[PET-OMat-S (machine-learned potential)] monoclinic PtPdNi2Ge4 (Pm, no. 6): E_f = -0.3 eV per atom
[PBE] RbCl (Pm-3m), +1% biaxial strain in the (110) plane (remark: doubtful): hole effective mass (harmonic mean over directions) = 1.467 m₀
[PET-OMat-S (machine-learned potential)] orthorhombic Li2Sr2CTe (Pmn21, no. 31), [100] axis strained uniaxially by -0.8%: volume = 23 Å³ per atom
[PBEsol] cubic LiMgPtSn (F-43m, no. 216): volume = 17 Å³ per atom [experiment: volume 16.36 Å³/atom (diffraction)]
[SevenNet-l3i5 (machine-learned potential)] MgZnSe2 (P3m1), +0.75% uniaxial strain along [0001]: volume = 26 Å³ per atom
[SevenNet-l3i5+D3(BJ) (machine-learned potential)] rhombohedral YSc2In2N5 (R3m, no. 160): minimum optical phonon frequency ω_min at the Γ point (imaginary modes negative) = 81.96 cm^-1
[GW (G0W0@LDA)] perovskite barium stannate, [110] axis strained uniaxially by +1.5%: calculated bandgap energy = 2.3 eV [experiment: unstrained BaSnO3 (cubic perovskite, Pm-3m): band gap 2.99 eV (single crystal, 300 K, optical absorption)]
[r2SCAN+rVV10] hexagonal zirconium tribromide (ZrBr3) (P63/mcm, no. 193) (remark: doubtful): mean density of states in a window of roughly ±0.2 eV centred on EF = 0.316 states/eV per atom
[PBE] monoclinic TiTa2Ge2Si4 (C2, no. 5): E_f = -0.4 eV per atom
[PBEsol] tetragonal ordered Mg0.25Zn0.75Te (I-42m, no. 121), [110] axis strained uniaxially by +0.8%: strain averaged over the two transverse directions = -0.244 %
[PBE] Na2NiO2 (I4/mmm) (remark: not the ground state; doubtful: it includes the strain energy of another functional's geometry): E_f = -1.2 eV per atom
[PBE] ZnSiS3 (R3c): me* = 0.15 m₀
[PBE] monoclinic Ge3C (Cm, no. 8): E_f = 0.5 eV per atom
[r²SCAN] ZrPI, sheet, +2% biaxial strain in its plane: minimum optical phonon frequency ω_min at the Γ point (imaginary modes negative) = 80.43 cm^-1
[rSCAN] Mg2GeSiN4 (Pc), +1% uniaxial strain along [100]: hole effective mass (harmonic mean over directions) = 1.587 m₀
[HSE06@PBE] ZrSn2HfO8 (I-4): calculated smallest valence-to-conduction band gap at the same k-point = 4.611 eV